Simulation summary

Crystal; Symmetry; System; Method; Remark; Result; experiment
GeSiO4; C2; -1% biaxial strain in the (001) plane; PBEsol; -; calculated bandgap 4.30 eV; -
Ti₂N₂O; Cmc2₁, #36; -; PBEsol; doubtful; directional harmonic mean hole mass ⟨1/mh*⟩⁻¹ 1.752 m_0; -
Ru₃Cu; Pmm2, #25; -; PET-OMat-S (machine-learned potential); without LO-TO splitting; highest-frequency Γ mode without LO–TO splitting 253 1/cm; -
BiSbSe₂I₂; Pmn2₁, #31; (010)-plane biaxial strain: -1.5%; PBE+D3(BJ); -; "distance from Sb to its farthest first-shell neighbor 2.773 Å; strain along the (010) plane normal 1.086 %"; -
Co₃Ag₃Ga₂; Pmmm, #47; -; PBE; -; calculated bandgap 0.00 eV; -
NiAl₂; I4/mmm, #139; (001)-plane biaxial strain: -0.5%; PBEsol; -; "density of states within about 0.2 eV of the Fermi energy 0.271 states/eV per atom; avg. Fermi velocity vF 7.798 10⁵ m/s; energy relative to the unstrained structure 0.303 meV atom⁻¹; direction-averaged in-plane stress σip (positive for tension) -0.490 GPa"; -
ordered Cd₀.₅Zn₀.₅SnO₃; R3, #146; -; PBEsol; -; atomic volume 12.1 Å3/atom; -
AlSb; F-43m; on the lattice of GaSb; PBE; without LO-TO splitting; highest-frequency Γ mode without LO–TO splitting 305 1/cm; unstrained AlSb (F-43m): highest zone-centre phonon = 319 cm⁻¹ (infrared reststrahlen reflectivity)
Ti₅NbO₁₀; Amm2, #38; -; PBEsol; -; "ρ 4.432 g/cc; avg. NN distance rNN 1.929 Å; lattice constant a 9.953 Å; cell length b 3.790 Å; c 9.778 Å; mean distance d_avg of the 6 nearest atoms from the Nb site 2.052 Å"; -
Cs2BaTiS4; P-3m1; -; PBE; -; "ρ 3.967 g/cc; avg. NN distance rNN 2.979 Å; lattice constant a 4.096 Å; c 16.69 Å; mean distance d_avg of the 6 nearest atoms from the Ti site 2.625 Å"; -
Ni₂ZrGeN₄; Cm, #8; -; PBEsol; -; calculated bandgap 0.00 eV; -
KLuS₂ (potassium lutetium sulfide); R3̄m, #166; at p = 2 GPa; MACE-MPA-0 (machine-learned potential); without LO-TO splitting; highest-frequency Γ mode without LO–TO splitting 283 1/cm; KLuS2 (R-3m) at ambient pressure: highest zone-centre phonon = 287 cm⁻¹ (single crystal, 300 K, Raman)
NiFe; P4/nmm; -2% biaxial strain in the (110) plane; PBE; -; "lattice constant a 2.510 Å; c 7.127 Å; ρ 8.485 g/cc; avg. NN distance rNN 2.460 Å; distance from Fe to its farthest first-shell neighbor 2.613 Å; strain along the (110) plane normal 3.027 %"; unstrained NiFe (tetrataenite, P4/mmm): density = 8.28 g/cm³
CrFeB₈; C2/m, #12; -; PBE; -; atomic volume 7.4 Å3/atom; -
Ge3Sn; R3m; +3% uniaxial strain along [11-20], other dimensions held; PBE; -; "avg. NN distance rNN 2.561 Å; minimum first-shell coordination distance d_min of Ge 2.508 Å; distance from Ge to its farthest first-shell neighbor 2.702 Å"; -
Sr₂OCl₂; Cmmm, #65; -; LDA; -; conduction-band effective mass 0.59 m_0; -
Cu₂GaScO₄; P3̄m1, #164; -; vdW-DF-cx; -; conduction-band effective mass 0.45 m_0; -
ordered Cd₀.₅Zn₀.₅SiO₃; R3, #146; (0001)-plane biaxial strain: +4.5%; HSE06@PBE; -; calculated direct gap Eg,dir 4.347 eV; -
MgPbO2; P4mm; -; LAK; -; calculated bandgap 2.04 eV; -
HfGeO4; Pmmm; at 5 GPa; GLLB-SC; -; conduction-band effective mass 0.35 m_0; -
Pb₂TeO₅; C2/c, #15; -; PBEsol; -; "lattice constant a 13.01 Å; cell length b 5.757 Å; c 7.557 Å; ρ 8.783 g/cc; avg. NN distance rNN 2.055 Å; interaxial angle β in the conventional cell 123.8 °"; density = 8.806 g/cm³ (ottoite, calculated from X-ray cell)
Hf2Pt2Se3S5; -; sheet, +3% biaxial strain in its plane; r2SCAN+rVV10; -; electron affinity (EA) 4.76 eV; -
ZrSiS (zirconium silicon sulfide); P4/nmm, #129; -; r2SCAN; -; lowest q = 0 optical phonon frequency ν_opt (minus sign if imaginary) 130.9 1/cm; -
ZrTa₃Si₄; Pmm2, #25; -; PBEsol; -; atomic volume 16.1 Å3/atom; -
ordered Hf₀.₂₅Zr₀.₇₅O₂; C222, #21; (100)-plane biaxial strain: -1.5%; LDA; -; "energy relative to the unstrained structure 3.655 meV atom⁻¹; direction-averaged in-plane stress σip (positive for tension) -2.661 GPa"; -
TlGa₃AlSb₅; R3m, #160; -; PET-MAD-S 1.6+D3(BJ) (machine-learned potential); -; formation energy per atom -0.13 eV atom⁻¹; -
LiMgVO4; Cmcm; -; PBE+U; -; formation energy per atom -2.68 eV atom⁻¹; -
ordered Ta₀.₅Nb₀.₅N; P3m1, #156; -; MACE-MPA-0 (machine-learned potential); -; "Voigt–Reuss–Hill shear modulus 42.79 GPa; Hill-averaged Young's modulus 120.8 GPa; elastic constant C11 280.6 GPa; elastic constant C12 198.6 GPa; elastic constant C13 195.7 GPa; elastic constant C33 301.9 GPa"; -
Al₂NP; P3m1, #156; -; MACE-MPA-0 (machine-learned potential); without LO-TO splitting; highest-frequency Γ mode without LO–TO splitting 642 1/cm; -
ordered ZnSe₀.₅Te₀.₅; P3m1, #156; ε_[0001] = +2%, uniaxial; LDA; -; atomic volume 24.8 Å3/atom; -
AlB₃N₂As₂; Pmm2, #25; -; rev-vdW-DF2; -; atomic volume 13.6 Å3/atom; -
ordered SrTi₀.₅Zr₀.₅O₃; P4/mmm, #123; -; SevenNet-0 (machine-learned potential); -; atomic volume 13.5 Å3/atom; -